{"compound": "ordered Ge0.75Si0.25", "space_group": "P-4m2", "system": "+3% shear strain between [100] and [001]", "method": "GFN1-xTB (tight binding)", "min. optical phonon freq. at Γ (imag. as negative) [cm^-1]": 70.11}
{"compound": "MgZnO2", "space_group": "Pmc21", "system": "+2% uniaxial strain along [100], other dimensions held", "method": "GGA-PBEsol", "min. optical phonon freq. at Γ (imag. as negative) [cm^-1]": 99.79}
{"compound": "Al2PAs", "space_group": "P3m1", "method": "PBE+D4", "min. optical phonon freq. at Γ (imag. as negative) [cm^-1]": 85.70}
{"compound": "Al3As2Sb", "space_group": "P3m1", "system": "on the lattice of Ga3As2Sb", "method": "GGA-PBEsol", "min. optical phonon freq. at Γ (imag. as negative) [cm^-1]": 49.65}
{"compound": "HgTaO3", "space_group": "Pm-3m", "method": "vdW-DF", "min. optical phonon freq. at Γ (imag. as negative) [cm^-1]": -149.2}
{"compound": "In2S3", "space_group": "R-3c", "system": "+2.4% biaxial strain in the (0001) plane, other dimensions held", "method": "BLYP", "min. optical phonon freq. at Γ (imag. as negative) [cm^-1]": 45.88}
{"compound": "Cu2O", "space_group": "Pn-3m", "method": "GGA-PBEsol", "min. optical phonon freq. at Γ (imag. as negative) [cm^-1]": 66.21}
{"compound": "ordered Cd0.25Zn0.75Se", "space_group": "Amm2", "method": "PBE+D4", "min. optical phonon freq. at Γ (imag. as negative) [cm^-1]": -42.79}
{"compound": "ordered Ga0.5Al0.5As", "space_group": "P3m1", "method": "GFN1-xTB (tight binding)", "min. optical phonon freq. at Γ (imag. as negative) [cm^-1]": 43.75}
{"compound": "NaBiTi2O6", "space_group": "R3", "method": "GGA-PBEsol", "min. optical phonon freq. at Γ (imag. as negative) [cm^-1]": 104.3, "average high-frequency dielectric constant": 6.741, "orientationally averaged refractive index in the long-wavelength limit": 2.596, "extraordinary minus ordinary refractive index": -0.210, "measured": "Na0.5Bi0.5TiO3 (alloy, R3c): refractive index = 2.346 (film, at 2066 nm, ellipsometry)"}
{"compound": "Sb2Te3", "space_group": "R-3m", "system": "-4.5% biaxial strain in the (0001) plane", "method": "DFT-LDA", "min. optical phonon freq. at Γ (imag. as negative) [cm^-1]": 50.19}
{"compound": "CdAl", "space_group": "Fd-3m", "method": "MACE-MPA-0 (machine-learned potential)", "min. optical phonon freq. at Γ (imag. as negative) [cm^-1]": 100.2}
{"compound": "WZ InAs", "system": "-1% biaxial strain in the (0001) plane", "method": "GGA-PBEsol", "min. optical phonon freq. at Γ (imag. as negative) [cm^-1]": 36.87}
{"compound": "rhombohedral Sb", "space_group": "R-3m", "system": "-2.4% biaxial strain in the (0001) plane", "method": "PET-OMat-S (machine-learned potential)", "min. optical phonon freq. at Γ (imag. as negative) [cm^-1]": 120.9}
{"compound": "Ca2ZrTiO6", "space_group": "P4/mmm", "method": "SevenNet-l3i5 (machine-learned potential)", "min. optical phonon freq. at Γ (imag. as negative) [cm^-1]": -212.6}
{"compound": "Ga2AlAs3", "space_group": "Imm2", "system": "+0.8% biaxial strain in the (001) plane", "method": "PET-OMat-S (machine-learned potential)", "min. optical phonon freq. at Γ (imag. as negative) [cm^-1]": 76.90}